DFT results

We ran r2SCAN+D4 on YBi2Se4 (yttrium bismuth selenide) [R-3m] and found that its enthalpy of formation is -0.89 eV/atom. We ran DFT-r2SCAN on NaFe4P12 (sodium iron phosphide) [Im-3] and found that its enthalpy of formation is -0.36 eV/atom. We ran r2SCAN+rVV10 on BaPdCu intermetallic [P-6m2] and found that its enthalpy of formation is -0.30 eV/atom. When CuHg2AlTe4 (copper mercury aluminum telluride) [I-42m] is calculated with DFT-HSE06, the enthalpy of formation is -0.39 eV/atom. When lutetium orthotantalate [I4_1md] is calculated with DFT-HSE06, the enthalpy of formation is -3.28 eV/atom. When Ba3La2ZnPb3 intermetallic [P6_3/mcm] is calculated with DFT-r2SCAN, the enthalpy of formation is -0.56 eV/atom. When AlTi3Si3O12N [R3] is calculated with DFT-r2SCAN, the enthalpy of formation is -2.97 eV/atom. When Ba2Ta5Nb10O32 (barium tantalum niobium oxide) [R3] is calculated with DFT-r2SCAN, the enthalpy of formation is -2.96 eV/atom. We ran r2SCAN+rVV10 on PtGeTe [Pca21] and found that its enthalpy of formation is -0.50 eV/atom. We ran r2SCAN+rVV10 on La2ThO4Te [P4/mmm] and found that its enthalpy of formation is -3.67 eV/atom. We ran DFT-r2SCAN on Y11Fe12C18 (yttrium iron carbide) [I4/mmm] and found that its enthalpy of formation is -0.17 eV/atom. When KCdGaAs2 (potassium cadmium gallium arsenide) [Pnma] is calculated with HSE06+D3, the enthalpy of formation is -0.44 eV/atom. We ran DFT-r2SCAN on Ti6Fe7 intermetallic [I4/mmm] and found that its enthalpy of formation is -0.20 eV/atom. We ran r2SCAN+D4 on CdSb2Se2S2 [Pnma] and found that its enthalpy of formation is -0.42 eV/atom. When CsNiCl3-type cesium cadmium tribromide is calculated with r2SCAN+rVV10, the enthalpy of formation is -1.50 eV/atom. In the lab, CsCdBr3 (P63/mmc) shows a formation enthalpy of -743 kJ/mol (powder, 298.1 K, solution calorimetry). We ran r2SCAN+rVV10 on MgZn2In9As3Se12 [P1] and found that its enthalpy of formation is -0.67 eV/atom. We ran DFT-r2SCAN on FeCo10B3 (iron cobalt boride) [Fm-3m] and found that its enthalpy of formation is -0.08 eV/atom. When BaZn3O4 [Cmc21] is calculated with HSEsol, the enthalpy of formation is -1.85 eV/atom. We ran rev-vdW-DF2 on Sb7Te13 [P-3m1] and found that its enthalpy of formation is -0.05 eV/atom. When La3Ga5O12 [Ia-3d] is calculated with DFT-r2SCAN, the enthalpy of formation is -2.75 eV/atom. We ran rev-vdW-DF2 on Hg5S4O14 [C2] and found that its enthalpy of formation is -0.98 eV/atom. When LaScNi2Bi2 intermetallic [P-4m2] is calculated with DFT-r2SCAN, the enthalpy of formation is -0.66 eV/atom. When ZnSc4Ge3O4 [P-4m2] is calculated with DFT-PBEsol, the enthalpy of formation is -2.13 eV/atom. When tricopper silicide [P6_3/mmc] is calculated with DFT-r2SCAN, the enthalpy of formation is -0.05 eV/atom. Measurements on Cu3Si (phase not stated) find a formation enthalpy of -13.6 kJ/mol. When Li5Nb5Rh5Tl2In3 [C2] is calculated with r2SCAN+rVV10, the enthalpy of formation is -0.35 eV/atom. We ran DFT-r2SCAN on AgAsSe [Pna21] and found that its enthalpy of formation is -0.01 eV/atom. We ran r2SCAN+rVV10 on chalcopyrite cadmium tin diphosphide and found that its enthalpy of formation is -0.16 eV/atom. In the lab, CdSnP2 (I-42d) shows a formation enthalpy of -89.8 kJ/mol. We ran DFT-r2SCAN on Zr7N8 [Fm-3m] and found that its enthalpy of formation is -1.87 eV/atom. When Zn3TeSe2 [Cc] is calculated with r2SCAN+rVV10, the enthalpy of formation is -0.72 eV/atom. We ran DFT-r2SCAN on yttrium difluoride [I4/mmm] and found that its enthalpy of formation is -3.63 eV/atom. When CuBe2Al4 intermetallic [Cmcm] is calculated with DFT-r2SCAN, the enthalpy of formation is 0.07 eV/atom. When In2B3Se3 [P-1] is calculated with DFT-r2SCAN, the enthalpy of formation is -0.38 eV/atom.